Computed values

Sn2LaKO6 (Imm2) was studied in MACE-MPA-0 (machine-learned potential), where its volume per atom equals 13.7 Å3/atom.
Within GGA-PBEsol, AgMoFr2Cl6 (Fm-3m) (on the lattice of Fr2MoAgBr6) is found to have a maximum site-projected spin moment of 2.219 μ_B.
Within PBEsol+D3(BJ), CH4 (C2/c) is found to have a calculated minimum direct energy gap of 7.653 eV.
Within HSE, Na2HfBr6 (C2/m) is found to have a calculated minimum direct energy gap of 4.203 eV and a harmonic average of the effective mass of holes over crystal directions of 1.774 m_0.
Zn5BeSe6 (P3m1) was studied in GGA-PBEsol (remark: without LO-TO splitting), where its highest optical phonon frequency at Γ equals 514 cm⁻¹.
Within GGA-PBEsol, Zn2TiO4 (P-3m1) is found to have a volume per atom of 11.3 Å3/atom. Experimentally, Zn2TiO4 (P4322) has a volume of 10.81 Å³/atom (diffraction).
Within HSE, ZnAgPt2 (P4/mmm) (remark: without LO-TO splitting) is found to have a highest optical phonon frequency at Γ of 215 cm⁻¹.
VNbN2 (Pmm2) was studied in PET-MAD-S 1.6 (machine-learned potential), where its isotropic shear modulus μ (Hill approximation) equals 224.0 GPa, its Hill-averaged Young's modulus equals 527.5 GPa, its Voigt-Reuss-Hill Poisson ratio ν_VRH equals 0.177, its longitudinal wave speed cL in a polycrystal equals 8.847 km s⁻¹, its transverse wave speed cT in a polycrystalline solid equals 5.540 km s⁻¹ and its Debye temperature from elastic constants equals 849.6 K.
InS (Pnnm) (+0.5% biaxial strain in the (100) plane) was studied in r²SCAN, where its static dielectric constant κ equals 13.9.
Within PET-MAD-S 1.6 (machine-learned potential), GaN (+1% biaxial strain in the (10-10) plane) is found to have an E(ε) − E(0) of 2.883 meV per atom and a direction-averaged in-plane stress σip (positive for tension) of 3.882 GPa.
Al4P2AsSb (Amm2) was studied in PET-OMAD-S (machine-learned potential), where its Debye temperature from elastic constants equals 377.7 K.
Cs2SiGeH6 (Pm) (on the lattice of Rb2SiGeH6) was studied in GGA-PBEsol (remark: without LO-TO splitting), where its highest optical phonon frequency at Γ equals 1889 cm⁻¹.
Within r²SCAN, Heusler SnCo2Sc is found to have a lattice parameter a of 6.179 Å, a mass density of 7.928 g/cc, a mean nearest-neighbour (NN) spacing of 2.675 Å, a shortest bond length from Sc to its first coordination sphere of 2.675 Å and a maximum first-shell Sc–neighbour separation r_max of 2.675 Å. As measured, it has a = 6.19 Å (298 K).
Within r2SCAN+rVV10, Hf3SSe5 (P3m1) is found to have a harmonic average of the effective mass of holes over crystal directions of 0.283 m_0, an isotropic shear modulus μ (Hill approximation) of 25.21 GPa, a Hill-averaged Young's modulus of 61.21 GPa, a C11 of 130.9 GPa and a C12 of 25.67 GPa.
Within HSE, Li3NaB2F10 (C2/m) (-0.5% biaxial strain in the (001) plane) is found to have a lattice parameter a of 12.84 Å, a lattice constant b of 5.325 Å, a mass density of 2.412 g/cc, a mean nearest-neighbour (NN) spacing of 1.609 Å, a shortest bond length from F to its first coordination sphere of 1.392 Å and a maximum first-shell F–neighbour separation r_max of 1.965 Å.
InLiSe2 (R-3m) was studied in CAM-B3LYP, where its calculated minimum direct energy gap equals 4.528 eV. Experiment gives InLiSe2 (Pna21) a band gap of 2.83 eV (300 K, UV-vis-NIR transmission).
Within PET-OMat-S+D3(BJ) (machine-learned potential), Sb2Se2Te (R-3m) (-2% uniaxial strain along [11-20]) (remark: without LO-TO splitting) is found to have a highest optical phonon frequency at Γ of 182 cm⁻¹.
Within HSE, TaCoNiCu (Pmmm) (on the lattice of TaRuNiCu) is found to have a calculated band gap of 0.00 eV.
PbBa2F6 (Immm) (+1.6% biaxial strain in the (010) plane, other dimensions held) was studied in HSE, where its lowest Γ-point phonon frequency excluding acoustic modes (imaginary reported as negative) equals -58.57 cm⁻¹.
InZnIrBa (R3m) was studied in r2SCAN+rVV10, where its DOS within ~0.2 eV of EF equals 0.651 states/eV per atom and its average Fermi velocity equals 3.631 10⁵ m/s.
Within GGA-PBEsol, Ni2W (P6/mmm) is found to have an incompressibility of 280 GPa.
Within r2SCAN+rVV10, Ti4S5Te3 (P3m1) is found to have a lowest Γ-point phonon frequency excluding acoustic modes (imaginary reported as negative) of 15.51 cm⁻¹.
GaPtV (F-43m) was studied in GGA-PBEsol, where its Voigt-Reuss-Hill Poisson ratio ν_VRH equals 0.349, its longitudinal wave speed cL in a polycrystal equals 4.898 km s⁻¹, its transverse wave speed cT in a polycrystalline solid equals 2.360 km s⁻¹ and its Debye temperature from elastic constants equals 310.7 K.
Within rVV10, HgCd5S6 (P1) is found to have a mean Cd–neighbor distance (2 nearest neighbors) of 2.553 Å.
Within vdW-DF3-opt2, VNa2KO4 (I-42m) (at 2.5 GPa) is found to have a volume per atom of 14.3 Å3/atom.
LiNaCsP (R3m) was studied in r²SCAN, where its electron effective mass m* equals 0.20 m_0.
Within r²SCAN, B2 AlNi (Pm-3m) (+4.5% shear strain between [001] and [110]) (remark: without LO-TO splitting) is found to have a highest optical phonon frequency at Γ of 341 cm⁻¹.
Within r²SCAN, Rb4SSe (P4/mmm) (+1% biaxial strain in the (001) plane) (remark: without LO-TO splitting) is found to have a highest optical phonon frequency at Γ of 154 cm⁻¹.
GaInSe2I2 (Cm) (+1.5% biaxial strain in the (010) plane) was studied in r2SCAN+D3(BJ) (remark: without LO-TO splitting), where its highest optical phonon frequency at Γ equals 263 cm⁻¹.
Within r²SCAN, KBr3 (P-1) is found to have an E_form of -1.14 eV per atom.
YLiSe2 (P-3m1) was studied in WC, where its harmonic average of the effective mass of holes over crystal directions equals 0.410 m_0.
ZnGa6SiN8 (P-42m) was studied in GGA-PBEsol, where its volume per atom equals 11.1 Å3/atom.